Calculated properties

| Formula | Symmetry | Case | Theory | Remark | Result | measured |
|---|---|---|---|---|---|---|
| Au2CuInSn4 | P2/m | uniaxial [100] strain of +2.25%, laterally clamped | optB86b-vdW | - | computed VBM–CBM gap 0.00 eV | - |
| zinc-blende SiGe | F-43m | - | DFT (LDA) | - | orientationally averaged electronic relative permittivity εr,∞ 14.89 | - |
| Cl4CsSc | P4_2/nmc | +1% (001) biaxial strain | PET-MAD-S 1.6 (machine-learned potential) | - | strain energy Es 0.429 meV atom⁻¹; average of the two in-plane principal stresses (tension taken as positive) 0.172 GPa | - |
| AlNb3PtTa3 | R3 | - | DFT-PBEsol | - | average volume per atom 17.0 Å3/atom | - |
| rock-salt MgSe | Fm-3m | - | DFT-PBEsol | - | lattice parameter along the a axis 5.451 Å; theoretical density 4.236 g/cm3; avg. NN distance rNN 2.725 Å | a = 5.46 Å (rock salt, 300 K, X-ray diffraction), density 4.2 g/cm³ (rock salt) |
| ordered NiGe0.5Si0.5 | Pmc2_1 | uniaxial [001] strain of +3%, laterally clamped | DFT-PBE | - | electronic DOS in a window of about ±0.2 eV centered on the Fermi energy 0.316 states/eV per atom; applied uniaxial stress (σ > 0 for tension) 6.763 GPa | - |
| HfNi2Sb | P63/mmc | - | WC | - | computed VBM–CBM gap 0.00 eV | - |
| HfN8Si5 | I-4 | - | RPBE | doubtful | harmonic average of the effective mass of holes over crystal directions 2.181 m0 | - |
| NbSSe3W | P3m1 | - | PBE+D3(BJ) | - | electronic DOS in a window of about ±0.2 eV centered on the Fermi energy 0.451 states/eV per atom | - |
| Sb4Se2STe3 | Cm | +4.5% biaxial strain in the (010) plane | PET-MAD-S 1.6 (machine-learned potential) | doubtful: it relaxed to a cell whose proportions differ from the given one's by over 8% | average volume per atom 33.5 Å3/atom | - |
| PTa | P-6m2 | - | DFT-PBEsol | - | stiffness matrix element C33 447.9 GPa; stiffness matrix element C44 215.4 GPa | - |
| Ge5Si5Sn2 | P1 | - | PET-OMAD-S (machine-learned potential) | - | bulk modulus K 67 GPa | - |
| W2Rh3Co3 | Amm2 | +2% uniaxial strain along [001] | SevenNet-l3i5 (machine-learned potential) | - | average volume per atom 13.5 Å3/atom | - |
| Li2Se2V | P-4m2 | - | r2SCAN+rVV10 | - | electronic DOS in a window of about ±0.2 eV centered on the Fermi energy 0.284 states/eV per atom; spin polarization P close to the Fermi level 99.80 %; largest single-site spin moment (m_max) 2.575 μ_B | - |
| NbP3Ta2 | P-6 | - | DFT-PBE | - | electronic DOS in a window of about ±0.2 eV centered on the Fermi energy 0.393 states/eV per atom | - |
| HfW | Pm-3m | - | DFT (LDA) | - | electronic DOS in a window of about ±0.2 eV centered on the Fermi energy 1.487 states/eV per atom; mean Fermi velocity ⟨vF⟩ 5.264 10⁵ m/s | - |
| Ag2Si2Sr | I4/mmm | ε_biax = +2% in the (001) plane, all other strains zero | DFT-PBEsol | - | electronic DOS in a window of about ±0.2 eV centered on the Fermi energy 0.309 states/eV per atom; strain energy Es 8.176 meV atom⁻¹; average of the two in-plane principal stresses (tension taken as positive) 3.223 GPa | - |
| ordered Sc0.5Al0.5N | P4/mmm | - | SCAN | without LO-TO splitting | highest Γ-point phonon frequency 661 cm⁻¹ | - |
| CuIn5O8 | F-43m | +1% uniaxial strain along [001] | DFT (r2SCAN) | - | electronic DOS in a window of about ±0.4 eV centered on the Fermi energy 0.205 states/eV per atom; strain energy Es 0.370 meV atom⁻¹; applied uniaxial stress (σ > 0 for tension) 0.977 GPa | - |
| tetragonal STl | I4/mcm | - | DFT-PBE | - | average volume per atom 28.1 Å3/atom | volume 25.76 Å³/atom (diffraction) |
| Ba2O6RuSn | P4/mmm | -2% strain applied along the [100] axis | DFT-PBE | - | average volume per atom 13.8 Å3/atom | - |
| orthorhombic Br3CsPb | Pnma | - | DFT (r2SCAN) | - | formation energy per atom -1.62 eV atom⁻¹ | - |
| AuInSb2 | P3m1 | - | PET-OMAD-S (machine-learned potential) | without LO-TO splitting | highest Γ-point phonon frequency 170 cm⁻¹ | - |
| MoSTe | - | 2D form, εxx = +2%, other strain components zero, x ∥ shortest lattice vector | HSE06@PBE | doubtful | IP 5.95 eV | - |
| Mg2Se3TeZn2 | Cm | - | DFT-PBE | - | mean distance d_avg of the 4 nearest atoms from the Zn site 2.544 Å | - |
| BrCl2CsPb | P4/mmm | +2.25% strain applied along the [001] axis | DFT-PBEsol | - | lattice parameter along the a axis 5.604 Å; cell length c 6.035 Å; theoretical density 4.301 g/cm3; avg. NN distance rNN 3.077 Å; shortest Cs–neighbor distance in the first coordination shell 3.963 Å; maximum distance from Cs to its first-shell neighbors 4.118 Å | - |
| GeSi3O8 | Cmmm | - | GW (G0W0@PBE) | - | computed VBM–CBM gap 6.20 eV | - |
| Pb3S2Se | P-3m1 | - | DFT-PBEsol | without LO-TO splitting | highest Γ-point phonon frequency 229 cm⁻¹ | - |
| MoW2 | P-3m1 | +0.75% (0001) biaxial strain | DFT-PBEsol | - | lattice parameter along the a axis 4.484 Å; cell length c 2.708 Å; theoretical density 16.33 g/cm3; avg. NN distance rNN 2.708 Å; shortest Mo–neighbor distance in the first coordination shell 2.708 Å; maximum distance from Mo to its first-shell neighbors 2.740 Å | - |
| HgScV | I4mm | - | DFT-PBE | not the ground state | magnetic moment per atom 0.23 μ_B/atom | - |
| FeNbO6Pb2 | P4/mmm | - | DFT-PBE | not the ground state | electronic DOS in a window of about ±0.2 eV centered on the Fermi energy 0.268 states/eV per atom; spin polarization P close to the Fermi level -48.64 %; largest single-site spin moment (m_max) 3.479 μ_B | PbFe0.5Nb0.5O3 (alloy, rhombohedral perovskite, R3): ordered moment 2.55 μB (polycrystal, for Fe, 4.2 K, neutron diffraction) |
| FePt3 | P4/mmm | - | DFT (LDA) | - | electronic DOS in a window of about ±0.4 eV centered on the Fermi energy 1.020 states/eV per atom; largest single-site spin moment (m_max) 3.136 μ_B | FePt3 (Cu3Au type, Pm-3m): ordered moment 3.3 μB (for Fe, atomically ordered, neutron diffraction) |